Calculated properties

1. In5P3As2 (space group I-4m2, tetragonal): GFN1-xTB (tight binding) (remark: without LO-TO splitting) highest phonon wavenumber at q = 0 (without LO–TO splitting) 349 cm⁻¹
2. tetragonal BaTiO3 (space group P4mm), +2% biaxial strain in the (001) plane, other dimensions held: PBE (remark: without LO-TO splitting) highest phonon wavenumber at q = 0 (without LO–TO splitting) 582 cm⁻¹; vs lab value: unstrained BaTiO3 (tetragonal perovskite, P4mm): highest zone-centre phonon 520 cm⁻¹ (powder, 300 K, Raman spectroscopy)
3. AgCuPtSn (space group F-43m): MACE-MPA-0 (machine-learned potential) (remark: without LO-TO splitting) highest phonon wavenumber at q = 0 (without LO–TO splitting) 150 cm⁻¹
4. YSn3 (space group Fm-3m, cubic), P = 3 GPa: PBEsol (remark: without LO-TO splitting) highest phonon wavenumber at q = 0 (without LO–TO splitting) 120 cm⁻¹